DFT results

HSE12 run on Al2Pd in Fm-3m, No. 225 finished: lowest optical phonon at the zone centre (negative if imaginary) = 237.9 cm⁻¹
r2SCAN meta-GGA run on Ru2CaGeAs in I4mm, No. 107, +1% biaxial strain in the (100) plane, other dimensions held finished: mean distance to the nearest neighbour = 2.594 Å, shortest distance from Ge to its first shell of neighbours = 2.427 Å, longest distance from Ge to its first shell of neighbours = 2.745 Å
r2SCAN meta-GGA run on Pb2Sn2S3Se in Cm, No. 8 finished: volume = 26.8 Å³/atom
HSE06+D3(BJ) run on thionyl fluoride in P1, No. 1 finished: calculated band gap = 7.04 eV
r2SCAN meta-GGA run on L12 PdNi3 finished: magnetic moment = 0.67 μB/atom [measured: Ni0.75Pd0.25 (alloy, Fm-3m): saturation moment per atom = 0.59 μB]
r2SCAN meta-GGA run on In2Ga3NAs4 in R3m, +3% biaxial strain in the (0001) plane, other dimensions held finished: energy relative to the unstrained cell = 20.72 meV/atom, mean in-plane stress, positive in tension = 4.627 GPa
GGA-PBEsol run on Lu3CuSb2Te2 in P-4m2, No. 115 finished: formation energy = -0.49 eV/atom
r2SCAN meta-GGA run on AuFeF6 in R-3, No. 148, +0.8% biaxial strain in the (10-10) plane (remark: without LO-TO splitting) finished: highest zone-center phonon = 511 cm-1
HSE06 hybrid DFT run on YLaMg in I4mm, No. 107 finished: calculated band gap = 0.00 eV
MACE-MPA-0 (machine-learned potential) run on Ni2HfSi2 in I4/mmm, No. 139 finished: lowest optical phonon at the zone centre (negative if imaginary) = 102.7 cm⁻¹
GGA-PBEsol run on W2NbTaC2 in Pm, No. 6 finished: resistivity at 300 K = 12.0 μΩ cm
PET-OMAD-S (machine-learned potential) run on Ba2In2O5 in C2/m finished: shear modulus (Hill average) = 35.66 GPa, Young's modulus (Hill average) = 92.16 GPa, Poisson's ratio (Hill average) = 0.292, longitudinal speed of sound in a polycrystal = 4.383 km/s, transverse speed of sound in a polycrystal = 2.375 km/s, elastic Debye temperature = 306.5 K
GGA-PBEsol run on TiFe2Pb in Fm-3m finished: volume = 13.9 Å³/atom
HSE06 hybrid DFT run on Ni4Ga4SiGe in C2/m finished: calculated band gap = 0.00 eV
PET-OMat-S (machine-learned potential) run on AlRh7 in Fm-3m, No. 225 (remark: without LO-TO splitting) finished: highest zone-center phonon = 273 cm-1
r2SCAN0 run on GdKTe2 in R-3m, No. 166, +1.6% uniaxial strain along [0001] finished: magnetic moment = 1.75 μB/atom
HSE06+BSE run on Sr3BrCl5 in Amm2, No. 38, on the lattice of Ba3BrCl5 finished: refractive index at 589 nm with excitons = 1.897
GGA-PBEsol run on CdZnTe2 in R3m, +2.25% shear strain between [1-100] and [0001] (remark: without LO-TO splitting) finished: highest zone-center phonon = 178 cm-1
HISS run on SrAgZnGa in R3m, on the lattice of SrPdZnGa finished: density of states within about 0.2 eV of the Fermi level = 0.403 states/eV per atom, mean Fermi velocity = 6.791 10⁵ m/s
r2SCAN meta-GGA run on CsN2 in I4/mmm, on the lattice of CsO2 finished: mean distance to the nearest neighbour = 1.784 Å, mean distance from the N site to its first shell of neighbours = 1.155 Å
OFR2 run on Sr2LaHfO6 in C2/m finished: formation energy = -3.09 eV/atom
GGA-PBEsol run on cesium calcium iodide in Cmcm, No. 63 finished: static dielectric constant = 6.9
r2SCAN meta-GGA run on Ag2Na4Rb2SO3 in Pm, No. 6 finished: static dielectric constant = 9.5
DFT-LDA run on In2AgPS2 in I-4m2, No. 119 finished: calculated band gap = 0.15 eV